Calculated properties

We ran r²SCAN on SnGe2O4 (#55) and found that its volume is 13.8 Å3/atom.
We ran r2SCAN+rVV10 on Hg2Cd6ZnTe3Se6 (#44) and found that its volume is 29.7 Å3/atom.
We ran r2SCAN+rVV10 on WSi2N4 (#160) and found that its volume is 10.3 Å3/atom.
We ran r2SCAN+rVV10 on LiZn8GaSe2S8 (#6) (no spin) and found that its volume is 20.0 Å3/atom.
We ran r2SCAN+U on PdCr2O6 (Cmmm) and found that its volume is 9.9 Å3/atom.
When HgZn2Be2S5 (#5) is calculated with r2SCAN+rVV10, the volume is 18.1 Å3/atom.
We ran r²SCAN on Fe3PtB2 (#2) and found that its volume is 10.2 Å3/atom.
When BaSr3Cu12O16 (#71) is calculated with HSE06, the volume is 13.8 Å3/atom.
When Ti4C3Cl (P63/mmc) is calculated with r²SCAN, the volume is 11.7 Å3/atom.
When RaAc11Sb4Te8 (P-3m1) is calculated with r2SCAN+rVV10, the volume is 38.3 Å3/atom.
Experiment gives Li2AgSb (F-43m) a volume of 17.83 Å³/atom (diffraction). When Li2AgSb (#63) is calculated with r2SCANh, the volume is 20.7 Å3/atom.
When MgSi2O5 (#46) is calculated with r²SCAN, the volume is 12.1 Å3/atom.
When Pt5Te7 (#156) is calculated with r2SCAN+D4, the volume is 26.1 Å3/atom.
In the lab, AgInO2 (R-3m) shows a volume of 14.63 Å³/atom (diffraction). We ran r²SCAN on delafossite AgInO2 and found that its volume is 14.8 Å3/atom.
We ran r²SCAN on Y2CdGa3Ge (#11) and found that its volume is 20.9 Å3/atom.
We ran r²SCAN on ScAl(BO3)2 (R-3) and found that its volume is 8.9 Å3/atom.
We ran r²SCAN on Ag8CuV7F48 (#12) and found that its volume is 14.8 Å3/atom.
We ran HSE06 on GdLuGaAlO6 (#88) and found that its volume is 11.9 Å3/atom.
We ran r²SCAN on CsLiMnAs2 (#119) and found that its volume is 26.4 Å3/atom.
We ran r²SCAN on Ti16IrPt15Ge16 (#217) and found that its volume is 17.5 Å3/atom.
We ran r²SCAN on EuNi2As2 (#129) and found that its volume is 16.6 Å3/atom.
When V2W (#139) is calculated with r²SCAN, the volume is 14.1 Å3/atom.
When TiMoSe (P4/nmm) is calculated with rev-vdW-DF2, the volume is 17.5 Å3/atom.
Experimentally, CsNaSe (P4/nmm) has a volume of 33.56 Å³/atom (diffraction). When CsNaSe (#129) is calculated with r2SCAN+rVV10, the volume is 32.8 Å3/atom.